Q: What does r²SCAN give for CaCu5-type Co5La in No. 191?
A: The net spin moment is 1.32 μB per atom.
Experimentally, it has a saturation moment per atom of 1.21 μB.

Task: estimate the PBE+U result for VCuCs4F8 in No. 140.
Answer: net spin moment 0.27 μB per atom

Task: estimate the LDA result for Au2Ti in No. 139 (+1.6% equibiaxial strain in (001), other strain components zero).
Answer: net spin moment 0.00 μB per atom

Task: estimate the PBE+U result for FeTlCaF6 in No. 163.
Answer: net spin moment 0.56 μB per atom

Task: estimate the PBE+D3(BJ) result for FeNbAs2Cl2 in P-6m2 (spins alternating (0001) planes).
Answer: net spin moment 0.00 μB per atom

Q: What does GGA-PBE give for Mn2GaAl2Pb in P4mm?
A: The net spin moment is 0.69 μB per atom.

Q: What does GGA-PBE give for Ni4N in No. 166?
A: The net spin moment is 0.29 μB per atom.

Task: estimate the GGA-PBEsol result for Li4Fe3NiO8 in R-3m (remark: doubtful).
Answer: net spin moment 0.32 μB per atom

Q: What does PBE+U give for Al2Ni9Gd in No. 166?
A: The net spin moment is 0.45 μB per atom.

Q: What does GGA-PBE give for LiGdSe2 in R-3m?
A: The net spin moment is 1.75 μB per atom.

Task: estimate the GGA-PBE result for PdNi3 in C2/m (+1.6% uniaxial strain along [001]).
Answer: net spin moment 0.59 μB per atom
Experimentally, unstrained Ni0.75Pd0.25 (alloy, Fm-3m) has a saturation moment per atom of 0.59 μB.

Task: estimate the GGA-PBEsol result for Ni3Ru3Fe2 in No. 47 (uniaxially strained by +2.4% along [010]).
Answer: net spin moment 0.78 μB per atom

Q: What does GGA-PBE give for Co4NiAl5 in P4/m?
A: The net spin moment is 0.11 μB per atom.

Q: What does GGA-PBE give for SnIrO4 in No. 65?
A: The net spin moment is 0.09 μB per atom.

Task: estimate the GGA-PBE result for AlCo in No. 187.
Answer: net spin moment 0.37 μB per atom

Task: estimate the PBE+D3(BJ) result for TiReSSe3 in P3m1.
Answer: net spin moment 0.05 μB per atom